{"formula": "HfPtSi", "sg": "No. 216", "case": "at the lattice parameters of HfNiSi", "xc": "PBEsol", "mean NN distance [angstrom]": 2.477, "mean distance between the platinum site and the 8 closest atoms [angstrom]": 2.477}
{"formula": "TiNbCN", "sg": "No. 109", "xc": "PBEsol", "enthalpy of formation [eV/atom]": -1.22}
{"formula": "zinc blende boron phosphide", "sg": "No. 216", "case": "+1.2% [111] uniaxial strain", "measured": "BP (F-43m): smallest direct gap = 4.25 eV (film, photo- and electroreflectance)", "xc": "PBE0", "theoretical Eg (direct) [eV]": 4.878}
{"formula": "half-Heusler titanium cobalt antimonide", "case": "+2.4% biaxial strain parallel to (001)", "xc": "GW (G0W0@PBE)", "theoretical E_gap [eV]": 1.33}